Simulation summary

compound; symmetry; system; theory; result; lab value
rhombohedral Te₃Y₄Zn; #166; -; r2SCAN+rVV10; calculated band gap 0.00 eV; -
tetragonal Co₃ScTi₂; #123; -; r2SCAN+rVV10; bulk modulus 145 GPa; -
cubic Hg₃MgSe₄(1 0 0) surface; #215; -; r2SCAN+rVV10; "semilocal electron affinity 5.36 eV; semilocal ionisation energy 5.65 eV"; -
Ca2ZnWO6; P21/c; (010) surface; DFT-r2SCAN; surface energy 1.00 J/m2; -
triclinic Ag₇Cd₄Ge₄PdS₁₆; #1; -; r2SCANh; "largest atomic moment 0.52 μB; magnetisation 0.02 T"; -
trigonal P₂SrZn₂(101̄1) surface; #164; -; r2SCAN+D3; "semilocal ionisation energy 3.68 eV; semilocal electron affinity 2.61 eV"; P2SrZn2 (P-3m1): ionisation energy 5 eV (powder, photoelectron yield spectroscopy)
hexagonal P₃YZn₃; #194; -; DFT-r2SCAN; calculated band gap 0.46 eV; -
orthorhombic CFe₂GaY; #63; -; DFT-r2SCAN; "shear modulus 57 GPa; Young's modulus 148 GPa"; -
Sm3RuGa3; C2/m; -; r2SCAN+rVV10; "shear modulus 36 GPa; Young's modulus 93 GPa"; -
tetragonal AsBaGePd₂; #139; -; DFT-r2SCAN; formation energy -0.78 eV/atom; -
cubic MgRh₂Sb(1 1 0) surface; #225; -; RPBE; adsorption energy of CO by RPBE -1.30 eV; -
orthorhombic O₄SrTlV; #19; -; derived from a search for surface states (r2SCAN); share of the crystal's semilocal gap that the face keeps 97 %; -